{"compound": "pyrite-type platinum pernitride", "system": "uniaxial strain ∥ [001]: -0.75%", "method": "MACE-MPA-0 (machine-learned potential)", "mean atomic volume [Å³ per atom]": 9.8}
{"compound": "silicon carbide", "space_group": "P42/mnm, no. 136", "method": "r2SCAN", "formation enthalpy [eV atom⁻¹]": -0.28, "measured": "SiC (F-43m): formation enthalpy = -73.1 kJ/mol (give or take 0.033, at 298 K)"}
{"compound": "AuCa", "space_group": "Cmcm, no. 63", "method": "LDA", "lowest zone-centre optic mode frequency (negative when imaginary) [cm^-1]": 41.00}
{"compound": "Cd2Hg3SSe4", "space_group": "R3m, no. 160", "method": "LDA", "remark": "doubtful: it includes the strain energy of another functional's geometry", "formation enthalpy [eV atom⁻¹]": -0.32}